Simulation summary

FeCoSn3Si (C2) by PBEsol => density 8.423 g/cm³, mean distance to the nearest neighbour 2.606 Å, lattice constant a 5.266 Å, lattice constant b 8.743 Å, lattice constant c 5.002 Å, β of the conventional cell 121.3 °
tetragonal HfSnO4 (I41/amd) by r²SCAN => density 7.698 g/cm³, mean distance to the nearest neighbour 1.961 Å, lattice constant a 6.759 Å, lattice constant c 6.822 Å, mean distance from Sn to its 4 nearest neighbours 1.933 Å
MgCdH2O2F2 (Pm) by r²SCAN => density 4.299 g/cm³, mean distance to the nearest neighbour 1.469 Å, lattice constant a 4.740 Å, lattice constant b 3.217 Å, lattice constant c 5.289 Å, β of the conventional cell 90.47 °
tetragonal Pd2FeAu (P4/mmm) by PBEsol => density 13.33 g/cm³, mean distance to the nearest neighbour 2.641 Å, lattice constant a 2.759 Å, lattice constant c 7.619 Å, mean distance from the Fe site to its 12 nearest neighbours 2.654 Å
hexagonal PtZn2Ga (P63/mmc) by r²SCAN => density 10.52 g/cm³, mean distance to the nearest neighbour 2.530 Å, lattice constant a 4.242 Å, lattice constant c 8.015 Å, mean distance from the Ga site to its 3 nearest neighbours 2.449 Å
K3LuV2O8 (P-3m1) by HSE06 => density 3.816 g/cm³, mean distance to the nearest neighbour 1.949 Å, lattice constant a 5.888 Å, lattice constant c 7.568 Å, mean distance from the Lu site to its 6 nearest neighbours 2.212 Å [measured: a = 5.855, c = 7.578 Å (293 K, diffraction)]
tetragonal CsLiS (P4/nmm) by HSE06 => density 3.618 g/cm³, mean distance to the nearest neighbour 2.853 Å, lattice constant a 4.463 Å, lattice constant c 7.922 Å, mean distance from the Cs site to its 9 nearest neighbours 3.499 Å
rhombohedral Ga7P2Bi3Sb2 (R3m) by r²SCAN => density 6.111 g/cm³, mean distance to the nearest neighbour 2.560 Å, lattice constant a 4.269 Å, lattice constant c 73.38 Å, mean distance from the Bi site to its 4 nearest neighbours 2.687 Å
tetragonal VNi2Ag (P4/mmm) by r²SCAN => density 8.991 g/cm³, mean distance to the nearest neighbour 2.531 Å, lattice constant a 2.658 Å, lattice constant c 7.218 Å, mean distance from the Ni site to its 12 nearest neighbours 2.625 Å
ScGaN2 (P1) by r²SCAN => density 4.601 g/cm³, mean distance to the nearest neighbour 1.990 Å, lattice constant a 5.727 Å, lattice constant b 5.732 Å, lattice constant c 5.751 Å, mean distance from Ga to its 4 nearest neighbours 1.977 Å
cubic Ta2TiIr (Fm-3m) by r²SCAN => density 15.45 g/cm³, mean distance to the nearest neighbour 2.759 Å, lattice constant a 6.373 Å, mean distance from the Ti site to its 8 nearest neighbours 2.759 Å
tetragonal ordered In0.25Ga0.5Al0.25P (P-4m2) by r²SCAN => density 3.894 g/cm³, mean distance to the nearest neighbour 2.392 Å, lattice constant a 3.932 Å, lattice constant c 11.17 Å, mean distance from the P site to its 4 nearest neighbours 2.413 Å
MgCdGe2Bi3As (P1) by PBEsol => density 6.522 g/cm³, mean distance to the nearest neighbour 2.606 Å, lattice constant a 6.282 Å, lattice constant b 6.547 Å, lattice constant c 7.503 Å, mean distance from As to its 4 nearest neighbours 2.539 Å
trigonal CGeSi4 (P3m1) by r²SCAN => density 3.157 g/cm³, mean distance to the nearest neighbour 2.140 Å, lattice constant a 3.643 Å, lattice constant c 18.03 Å, mean distance from the C site to its 4 nearest neighbours 2.114 Å
Fe2Ga2S5 (P-3m1) by r2SCAN+rVV10 (remark: not the ground state) => density 3.993 g/cm³, mean distance to the nearest neighbour 2.321 Å, lattice constant a 3.623 Å, lattice constant c 15.05 Å, mean distance from the Fe site to its 6 nearest neighbours 2.494 Å
rhombohedral CaAg2Ge (R-3m) by r²SCAN => density 6.296 g/cm³, mean distance to the nearest neighbour 2.795 Å, lattice constant a 4.578 Å, lattice constant c 14.32 Å, mean distance from the Ge site to its 6 nearest neighbours 2.719 Å
tetragonal Hf2MoAg (P4/mmm) by r²SCAN => density 12.30 g/cm³, mean distance to the nearest neighbour 2.873 Å, lattice constant a 3.373 Å, lattice constant c 6.655 Å, mean distance from the Ag site to its 14 nearest neighbours 3.144 Å
rhombohedral CsAuBr6 (R-3) by r²SCAN (remark: doubtful: two programs disagree under PBEsol) => density 4.979 g/cm³
rhombohedral K2TlAsI6 (R3) by r²SCAN => density 4.187 g/cm³, mean distance to the nearest neighbour 3.070 Å, lattice constant a 8.502 Å, lattice constant c 21.27 Å, mean distance from the I site to its first shell of neighbours 2.893 Å
orthorhombic Li2PbTe3 (Imm2) by r²SCAN => density 4.964 g/cm³, mean distance to the nearest neighbour 2.758 Å, lattice constant a 4.604 Å, lattice constant b 13.71 Å, lattice constant c 6.402 Å, mean distance from the Li site to its 4 nearest neighbours 2.759 Å
Sr2IrZnC (P4/mmm) by r²SCAN => density 6.375 g/cm³, mean distance to the nearest neighbour 2.538 Å, lattice constant a 5.482 Å, lattice constant c 3.856 Å, mean distance from the Zn site to its 8 nearest neighbours 3.351 Å
tetragonal Ga2SiSe (I-42d) by r²SCAN => density 4.421 g/cm³, mean distance to the nearest neighbour 2.428 Å, lattice constant a 5.679 Å, lattice constant c 11.48 Å, mean distance from the Se site to its 4 nearest neighbours 2.558 Å
hexagonal HfAu2Al (P63/mmc) by r²SCAN => density 13.67 g/cm³, mean distance to the nearest neighbour 2.721 Å, lattice constant a 4.410 Å, lattice constant c 8.644 Å, mean distance from the Hf site to its 8 nearest neighbours 2.908 Å
tetragonal Ta2Pd3Ag (P4mm) by r²SCAN => density 13.58 g/cm³, mean distance to the nearest neighbour 2.742 Å, lattice constant a 3.367 Å, lattice constant c 8.511 Å, mean distance from the Ta site to its 10 nearest neighbours 2.783 Å